{"compound": "Bi3InS6", "space_group": "R-3m", "system": "R-3m order with 17% unlike pairs", "method": "r2SCAN+D3(BJ)", "computed bandgap [eV]": 1.1}
{"compound": "In3Al3S2Te4", "space_group": "Cm", "system": "cell parameters taken from In3Ga3S2Te4", "method": "HSE06+D3(BJ)", "computed bandgap [eV]": 1.9}
{"compound": "In2Al3As4P", "space_group": "I-4m2", "method": "vdW-DF-cx", "computed bandgap [eV]": 1.1}
{"compound": "B2 VRu", "system": "at 12 GPa", "method": "vdW-DF-cx", "computed bandgap [eV]": 0.0, "expt.": "VRu (CsCl type, Pm-3m) at ambient pressure: band gap = 0 eV (a metal, no gap)"}
{"compound": "LuAlB2O6", "space_group": "R-3", "method": "r2SCANh", "computed bandgap [eV]": 7.5}
{"compound": "Mg3HgZn2S6", "space_group": "P1", "system": "P1 order with 47% unlike pairs", "method": "evGW@r2SCAN", "computed bandgap [eV]": 3.8}
{"compound": "AgCuHgGeTe4", "space_group": "I-4", "system": "uniaxially strained by +1.6% along [110]", "method": "B3LYP", "computed bandgap [eV]": 0.4}
{"compound": "LaNiO3", "space_group": "R-3c", "system": "+3% isotropic strain within the (0001) plane", "method": "r2SCAN+SOC", "computed bandgap [eV]": 0.0, "expt.": "unstrained LaNiO3 (R-3c): band gap = 0 eV (a metal, no gap)"}
{"compound": "Sc3As2Se", "space_group": "P-3m1", "system": "on the lattice of Sc3As2S", "method": "PBEsol", "computed bandgap [eV]": 0.0}
{"compound": "CoNi2In3", "space_group": "P-3m1", "method": "AM05", "computed bandgap [eV]": 0.0}
{"compound": "VPt2Se5Te", "space_group": "P3m1", "method": "HSE06", "computed bandgap [eV]": 0.0}
{"compound": "Ta2PdS6", "space_group": "C2/m", "system": "-0.75% isotropic strain within the (001) plane", "method": "HSE06+D3(BJ)", "remark": "doubtful", "computed bandgap [eV]": 0.3, "expt.": "Ta2PdS6 (C2/m): band gap = 0.82 eV (nanostructure, 3 layers)"}
{"compound": "Zr4Au4AlGa3", "space_group": "P-43m", "system": "+3% [001] uniaxial strain, lateral dimensions fixed", "method": "r2SCANh", "computed bandgap [eV]": 1.1}
{"compound": "MoNi5", "space_group": "P-62m", "system": "at 10 GPa", "method": "LAK", "computed bandgap [eV]": 0.0}
{"compound": "cubic inverse perovskite Sr3SiO", "method": "HSEsol", "computed bandgap [eV]": 0.2, "expt.": "Sr3SiO (Pnma): band gap = 0.84 eV (powder, diffuse reflectance)"}
{"compound": "MnIrCoAl", "space_group": "P4/nmm", "method": "HSE06", "computed bandgap [eV]": 0.0}
{"compound": "C6H5BrN2", "space_group": "P-1", "method": "HISS", "computed bandgap [eV]": 3.4}
{"compound": "CrInTe4", "space_group": "P2/m", "system": "cell parameters taken from CrAuTe4", "method": "PBEsol+DMFT", "computed bandgap [eV]": 0.0}
{"compound": "tin(IV) sulfide", "space_group": "R-3m", "system": "at 4 GPa", "method": "TASK", "computed bandgap [eV]": 1.8, "expt.": "SnS2 (P-3m1): band gap = 2.21 eV (single crystal, grown by chemical vapor transport)"}
{"compound": "TiNbAs", "space_group": "P4/nmm", "system": "cell parameters taken from TiNbSb", "method": "HSE06", "computed bandgap [eV]": 0.0}
{"compound": "CaAgGe", "space_group": "P63/mmc", "method": "LDA", "computed bandgap [eV]": 0.0}
{"compound": "WPd4", "space_group": "I4/m", "system": "cell parameters taken from WNi4", "method": "HISS", "computed bandgap [eV]": 0.0}
{"compound": "C10Br8N2", "space_group": "P21/c", "method": "rVV10", "computed bandgap [eV]": 2.1}
{"compound": "CdAl8", "space_group": "I4/mmm", "method": "r2SCAN", "computed bandgap [eV]": 0.0}